compound & space group & case & theory & remark & result & measured \\
\hline
WReS$_4$ (tungsten rhenium sulfide) & P$\bar{6}$m2 & pressurized to 1.5 GPa & rev-vdW-DF2 & - & density of states N(E) averaged over approximately E$_F$ ± 0.2 eV 0.592 states/eV per atom & - \\
ordered CGe$_{0.5}$Si$_{0.5}$ & C2/m & pressurized to 1.5 GPa & DFT-PBE & - & lattice parameter a 9.338 Å; unit cell dimension b 2.766 Å; c-axis lattice parameter 6.980 Å; density 4.610 g/cm3; average nearest-neighbour interatomic distance 1.782 Å; shortest Ge nearest-neighbour distance 2.081 Å & - \\
CsBiF4 & R-3m & - & DFT-r2SCAN & - & hole conductivity effective mass (directional harmonic mean) 1.911 m₀ & - \\
ScZnAlC$_2$ (scandium zinc aluminum carbide) & P$\bar{4}$m2 & - & DFT-PBEsol & - & hole conductivity effective mass (directional harmonic mean) 2.165 m₀ & - \\
Sc$_2$S$_3$ (scandium(III) sulfide) & C2/m & uniaxial [010] strain of -1% & DFT-PBE & - & maximum first-shell S–neighbour separation r$_{max}$ 2.651 Å; average lateral strain 0.228 % & - \\
KBiPb2O6 & I-42m & - & DFT-PBEsol & - & calculated energy band gap 0.95 eV & - \\
EuBi3 & P4/mmm & -1.5% biaxial strain in the (001) plane & PET-OMat-S (machine-learned potential) & - & cell volume per atom 31.4 Å^3/atom & - \\
BN & F-43m & +3% biaxial strain in the (111) plane, other dimensions held & GW (G0W0 from PBE) & - & calculated E$_g$^dir 10.39 eV & BN (hexagonal (layered), P63/mmc): smallest direct gap = 6.42 eV (film, 300 K, photocurrent excitation spectroscopy) \\
Fe3Co2Ni & Cmmm & +1% biaxial strain in the (001) plane & DFT-PBE & - & density of states N(E) averaged over approximately E$_F$ ± 0.2 eV 1.055 states/eV per atom; spin polarization near E$_F$ -73.98 %; largest single-site spin moment (m$_{max}$) 2.759 μ_B; ΔE vs. the undeformed cell 0.593 meV/atom; avg. in-plane stress (+ = tension) 0.430 GPa & - \\
TiV$_4$Si$_3$ (titanium vanadium silicide) & I4/mcm & (001) in-plane biaxial strain of +3% & DFT-PBE & doubtful: the average over energy may be far from the value at the Fermi level itself, and can even change the other way & density of states N(E) averaged over approximately E$_F$ ± 0.4 eV 0.845 states/eV per atom & - \\
Ni-Al compound Ni$_3$Al$_4$ & C2/m & - & DFT-r2SCAN & doubtful: it includes the strain energy of another functional's geometry & formation energy -0.39 eV atom⁻¹ & - \\
ordered MgSe$_{0.4}$Te$_{0.6}$ & I$\bar{4}$m2 & - & PET-OMAD-S (machine-learned potential) & - & formation energy -0.97 eV atom⁻¹ & - \\
Nb2RuCu & P4/mmm & - & DFT-r2SCAN & - & cell volume per atom 15.4 Å^3/atom & - \\
L12 LaSn3 & Pm-3m & +2.25% uniaxial strain along [001] & DFT-r2SCAN & - & cell volume per atom 27.8 Å^3/atom & unstrained LaSn3 (Pm-3m): volume = 27.34 Å³/atom (diffraction) \\
Fe-Pt-Ni compound FePt$_2$Ni & P4/mmm & - & DFT-r2SCAN & - & cell volume per atom 13.5 Å^3/atom & - \\
ordered Hf$_{0.5}$Zr$_{0.5}$Se$_2$ & - & two-dimensional crystal, biaxial in-plane strain ε = +1% & rSCAN & - & valence band maximum below the vacuum level 5.95 eV & - \\
LaTi$_2$S$_4$I & P4/mmm & - & SevenNet-l3i5 (machine-learned potential) & - & formation energy -1.41 eV atom⁻¹ & - \\
ordered Hf$_{0.5}$Zr$_{0.5}$O$_2$ & Cmmm & pressurized to 12 GPa & DFT (LDA) & - & cell volume per atom 11.6 Å^3/atom & - \\
AlAsO$_4$ (aluminum arsenate) & P3$_2$21 & - & SevenNet-l3i5 (machine-learned potential) & - & cell volume per atom 14.5 Å^3/atom & volume = 13.66 Å³/atom (diffraction) \\
ordered Zr$_{0.25}$Ti$_{0.75}$Si & Pm & - & RPBE & - & formation energy -0.76 eV atom⁻¹ & - \\
CaZrO$_2$I$_2$ & P4mm & pressurized to 0.5 GPa & HSE06@PBE & - & calculated E$_g$^dir 3.613 eV & - \\
Cu-Pd compound Cu$_3$Pd$_5$ & I4/mmm & - & DFT-PBEsol & - & density of states N(E) averaged over approximately E$_F$ ± 0.2 eV 0.834 states/eV per atom & - \\
Mg5Hg2SeTe6 & Imm2 & - & PBE+D4 & doubtful: it includes the strain energy of another functional's geometry & formation energy -0.67 eV atom⁻¹ & - \\
PbSi$_3$ (lead silicide) & P$\bar{3}$m1 & - & DFT-PBE & - & density of states N(E) averaged over approximately E$_F$ ± 0.2 eV 0.164 states/eV per atom & - \\
TaPtS$_4$ (tantalum platinum sulfide) & - & two-dimensional crystal & DFT-PBE & - & lowest ω$_{opt}$(Γ) (< 0 if imaginary) -99.49 cm⁻¹ & - \\
As2O5 & Fdd2 & -2.4% biaxial strain in the (100) plane & DFT-PBEsol & - & m$_e$* 0.44 m₀ & - \\
HgF$_2$ (mercuric fluoride) & Fm$\bar{3}$m & pressurized to 2.5 GPa & PBE0@PBE & - & calculated E$_g$^dir 3.728 eV & - \\
Ti$_2$Al$_3$C$_4$ (titanium aluminum carbide) & P6$_3$/mmc & - & DFT (LDA) & doubtful: it includes the strain energy of another functional's geometry & formation energy -0.44 eV atom⁻¹ & - \\
W$_3$MoGeSi$_7$ & Amm2 & - & PET-OMat-S (machine-learned potential) & without LO-TO splitting & highest phonon wavenumber at q = 0 (without LO–TO splitting) 425 cm⁻¹ & - \\
ordered CdSe$_{0.2}$Te$_{0.8}$ & R3m & (0001) plane strained biaxially by -3.6%, remaining dimensions unchanged & optB88-vdW & - & m$_e$* 0.06 m₀ & - \\
wurtzite cadmium telluride & - & uniaxial [1$\bar{1}$00] strain of +1% & PET-OMat-S+D3(BJ) (machine-learned potential) & - & ΔE vs. the undeformed cell 0.371 meV/atom; σ (uniaxial, tension positive) 0.344 GPa & - \\
Hf$_2$ZrCN$_2$ & C2/m & atomic ordering with Immm symmetry & DFT-PBEsol & - & density 11.46 g/cm3; average nearest-neighbour interatomic distance 2.267 Å & - \\